We ran PET-MAD-S 1.6 (machine-learned potential) on MgGaAl (I4mm, #107) and found that its mean atomic volume is 18.0 Å³ per atom.

When ordered Sn0.5Ge0.2Si0.3 (R3m, #160) is calculated with DFT-r2SCAN, the mean atomic volume is 27.9 Å³ per atom.

When Hg4Zn4Se7S (P1) is calculated with DFT-HSE06, the mean atomic volume is 25.7 Å³ per atom.

When 4H-Ag (P63/mmc) (-1.2% uniaxial strain along [11-20]) is calculated with r2SCAN+D3(BJ), the mean atomic volume is 16.8 Å³ per atom. Measurements on unstrained Ag (P63/mmc) find a volume of 18.04 Å³/atom (diffraction).

We ran DFT-r2SCAN on CuAuSn (R-3m, #166) and found that its mean atomic volume is 19.1 Å³ per atom.

We ran DFT-PBEsol on Mg2ScPd3 (P4/mmm, #123) and found that its mean atomic volume is 16.2 Å³ per atom.

We ran optPBE-vdW on ZrSe5 (Cmcm, #63) and found that its mean atomic volume is 27.6 Å³ per atom.

When GaBNAs (P-6m2, #187) (+0.5% biaxial strain in the (0001) plane) is calculated with rev-vdW-DF2, the mean atomic volume is 16.4 Å³ per atom.

We ran r2SCAN+D3(BJ) on Sr4Ti3O10 (I4/mmm, #139) (-1% biaxial strain in the (001) plane) and found that its mean atomic volume is 12.3 Å³ per atom.

We ran PET-OMAD-S (machine-learned potential) on ordered Ge0.5Si0.5C (P-4m2, #115) (at 2 GPa) and found that its mean atomic volume is 11.0 Å³ per atom.

When ScTiFe3Re (R3m, #160) is calculated with MACE-MPA-0 (machine-learned potential) (remark: not the ground state), the mean atomic volume is 14.4 Å³ per atom.

When Sr2Zn2In2GaPb3 (C2, #5) is calculated with rev-vdW-DF2, the mean atomic volume is 28.9 Å³ per atom.